DFT results

Formula	Space group	System	lab value	Functional	Remark	Result
B-type Sc2O3	-	neutral interstitial oxygen (O_i), supercell size: 30 atoms	undoped Sc2O3 (Ia-3): band gap 6.0 eV (approximate)	HSE06	-	theoretical largest gap near EF 5.307 eV; theoretical energy separation between the highest filled and lowest empty states 5.307 eV
MgO	R-3m	under -2.4% of biaxial strain in the (111) plane	unstrained MgO (rock-salt, Fm-3m): band gap 8.0 eV (approximate value)	LDA	-	theoretical largest gap near EF 4.730 eV; theoretical energy separation between the highest filled and lowest empty states 4.730 eV
ordered ZnS0.5Se0.5	P-4m2, tetragonal	cadmium-for-zinc substitution (Cd_Zn) (next to 4 S), substitution level 1/16	-	HSE06@PBE	-	theoretical largest gap near EF 2.574 eV; theoretical energy separation between the highest filled and lowest empty states 2.574 eV
ordered GaTe0.5Se0.5	-	nanosheet	-	HSE06@PBE	-	theoretical largest gap near EF 2.135 eV; theoretical energy separation between the highest filled and lowest empty states 2.135 eV
MgCd2Zn3O6	Cm, monoclinic	neutral antisite cadmium on the zinc sublattice (Cd_Zn) (site 1 of 3), supercell size: 36 atoms	-	HSE03	-	theoretical largest gap near EF 1.748 eV; theoretical energy separation between the highest filled and lowest empty states 1.748 eV
Si6CN7	P3	far pair	-	PBEsol0	doubtful: the moment doesn't fit the electron count, so bands are partly filled on this k-mesh	theoretical largest gap near EF 3.016 eV; theoretical energy separation between the highest filled and lowest empty states 0.000 eV; total spin magnetic moment of the cell 1 μ_B; highest spin moment of any atom 0.384 μ_B
Pb2Si3C5	C2, monoclinic	neutral vacant carbon site (Va_C) (site 2 of 3), supercell size: 30 atoms	-	SCAN	-	theoretical largest gap near EF 0.848 eV; theoretical energy separation between the highest filled and lowest empty states 0.237 eV
In5AlP6	Pm, monoclinic	cadmium-for-indium substitution (Cd_In) (site 2 of 5), substitution level 1/10	-	LDA	-	theoretical largest gap near EF 0.941 eV; theoretical energy separation between the highest filled and lowest empty states 0.000 eV
Si2CO6	C2, monoclinic	nitrogen-for-oxygen substitution (N_O) (site 1 of 3), with 16.7% nitrogen	-	HSE06@PBE	-	theoretical largest gap near EF 4.447 eV; theoretical energy separation between the highest filled and lowest empty states 2.560 eV; total spin magnetic moment of the cell 1 μ_B; highest spin moment of any atom 0.288 μ_B
InAl2As3	P3m1	-	-	PW91	-	theoretical largest gap near EF 0.836 eV; theoretical energy separation between the highest filled and lowest empty states 0.836 eV
Ge2Si	P3m1, trigonal	neutral antisite germanium on the silicon sublattice (Ge_Si) (site 2 of 4), supercell size: 36 atoms	-	PBEsol	-	theoretical largest gap near EF 0.375 eV; theoretical energy separation between the highest filled and lowest empty states 0.375 eV
KAuC2N2	R-3	Ba substituting for K (site 1 of 2), 1 in 6	-	PBE	doubtful: the moment doesn't fit the electron count, so bands are partly filled on this k-mesh	theoretical largest gap near EF 2.723 eV; theoretical energy separation between the highest filled and lowest empty states 0.000 eV
MgH2	Imma, orthorhombic	neutral interstitial oxygen (O_i), supercell size: 72 atoms	-	PBEsol	-	theoretical largest gap near EF 3.012 eV; theoretical energy separation between the highest filled and lowest empty states 3.012 eV
ordered W0.5Mo0.5S1.75Te0.25	P3m1, trigonal	neutral vacant molybdenum site (Va_Mo) (site 1 of 2), supercell size: 36 atoms	-	PBE0	-	theoretical largest gap near EF 1.437 eV; theoretical energy separation between the highest filled and lowest empty states 1.437 eV
ferroelectric NaNO2	-	neutral vacant oxygen site (Va_O), supercell size: 32 atoms	undoped NaNO2 (Imm2): optical gap 3.22 eV (77 K, optical absorption onset)	HSE06@PBE	doubtful	theoretical largest gap near EF 2.462 eV
ordered Hg0.25Zn0.75S	Pm, monoclinic	neutral vacant sulfur site (Va_S) (site 3 of 4), (010) biaxial strain ε = +2% (a {11-20} plane of the underlying hexagonal structure), 32 atoms per cell	-	r2SCAN+D4	-	theoretical largest gap near EF 1.665 eV; theoretical energy separation between the highest filled and lowest empty states 1.665 eV